[r2SCAN] LaBiO2Br2 (space group P4mm): calculated min. direct gap = 2.878 eV
[HSE06] ordered Ga0.5Al0.5BP2 (space group Amm2), at the lattice parameters of GaAlB2As4: calculated min. direct gap = 1.725 eV
[TASK] CdPb5S2Se4 (space group P1): calculated min. direct gap = 1.548 eV
[HSE06] Fr3Cs3H2Cl4 (space group C2/m): calculated min. direct gap = 3.897 eV
[DD-PBE0+SOC] rubidium arsenate (space group P63): calculated min. direct gap = 6.730 eV
[HSE06] ordered K1.5Rb0.5InSb (space group Pm): calculated min. direct gap = 0.767 eV
[mBJ] ordered Ge0.25Si0.75C (space group P-4m2), under uniaxial strain of +1.5% in the [001] direction: calculated min. direct gap = 2.453 eV
[PBE0] Li2O (space group Pnma), +2.4% biaxial strain in the (001) plane, other dimensions held: calculated min. direct gap = 7.816 eV
[r2SCAN] Li3Lu2ScSe6 (space group P-31m): calculated min. direct gap = 2.491 eV
[MS1] LuAlTa2O8 (space group Imm2): calculated min. direct gap = 3.160 eV
[PBEsol] yttrium oxyfluoride (space group Pnma): calculated min. direct gap = 5.569 eV [lab value: YOF (R-3m): band gap = 7.2 eV (powder)]
[PBE0+SOC] CaB2HfO6 (space group R-3c): calculated min. direct gap = 7.768 eV